Sn2InAu6 (#12) / DFT-HSE06 / calculated energy gap 0.0 eV
SiCN2 (#31) / r2SCAN+D3(BJ) / calculated energy gap 2.0 eV
Pd7Pt (#65), under uniaxial strain of +3% in the [001] direction / DFT-r2SCAN / calculated energy gap 0.0 eV
LuBaP2O8 (#164), under an applied pressure of 8 GPa / HSE12s+SOC / calculated energy gap 0.0 eV
CrRbI3 (#12) / ωB97X / calculated energy gap 6.9 eV
Cd3ZnSe3Te (Pm) / DFT-HSE06 / calculated energy gap 1.6 eV
Ag2GeS3 (Cmc21), -3.6% uniaxial strain along [010], other dimensions held / LC-ωPBE / calculated energy gap 6.9 eV; vs observed: unstrained Ag2GeS3 (Cmc21): band gap = 1.98 eV (optical absorption edge)
CuFeGe (#63) / HSEsol / calculated energy gap 0.0 eV
MnLiKO2 (#12), ferromagnetic order / DFT-PBEsol / calculated energy gap 0.3 eV
Ba3Sr3Pb2SbGe3 (C2) / DFT-HSE06 / calculated energy gap 0.0 eV
C2H7ClN4O5 (P21/c), at 6 GPa / r2SCAN+D3(BJ) / calculated energy gap 5.3 eV
titanium nitride bromide (#166), -0.75% biaxial strain parallel to (0001) / TASK / calculated energy gap 1.0 eV
Cu2PtMn (#123) / HSE03 / calculated energy gap 0.0 eV
Ta2Mo3C2N3 (P3m1) / DFT-r2SCAN / calculated energy gap 0.0 eV
C2H6Zn (P21/c) / DFT-HSE06 / calculated energy gap 5.5 eV
Cs2InBiI6 (Fm-3m), +1.5% biaxial strain in the (111) plane / HLE16 / calculated energy gap 1.3 eV